crystal & space group & case & theory & calculated electronic band gap [eV] & measured \\
\hline
CsSnAs & P63mc & start: r²SCAN & GW (G0W0@r2SCAN) & 0.71 & - \\
CdGaAlTe$_4$ & I$\bar{4}$ & - & r2SCAN+rVV10 & 1.77 & - \\
CoBe$_2$ & P6$_4$22 & - & DFT (r2SCAN) & 0.00 & - \\
MgSnAsP & Pna2$_1$ & - & hybrid DFT (HSE06) & 1.80 & - \\
Ra$_2$AcSbO$_6$ & C2/m & - & hybrid DFT (HSE06) & 5.10 & - \\
K$_4$(CO$_3$)(O$_2$) & P2$_1$ & - & DFT (r2SCAN) & 2.91 & - \\
Li3PO4 & Pnma & - & evGW0 & 10.16 & optical gap = 8.37 eV (single crystal, 78 K, optical absorption edge at K = 100 cm-1) \\
Tl2PtI6 & P4/mnc & - & r2SCAN+rVV10 & 0.86 & - \\
Ba$_2$SeI$_2$ & Pnma & - & hybrid DFT (HSE06) & 2.94 & - \\
LaIr3 & R-3m & - & DFT (r2SCAN) & 0.00 & band gap = 0 eV (a metal, no gap) \\
Cs2NaBi & P63/mmc & - & HSEsol & 0.61 & - \\
Hf$_2$As$_4$O$_{13}$F$_2$ & C2 & - & an optimally tuned hybrid with spin-orbit coupling & 8.11 & - \\
LuAlF$_6$ & R$\bar{3}$ & - & r2SCAN0 & 10.95 & - \\
BiOF & Pnma & - & hybrid DFT (HSE06) & 4.57 & BiOF (P4/nmm): band gap = 3.64 eV \\
RbLu$_2$F$_7$ & Cmmm & - & hybrid DFT (HSE06) & 8.75 & - \\
Cu$_2$MoSe$_4$ & I$\bar{4}$2m & - & r2SCAN+rVV10 & 1.00 & - \\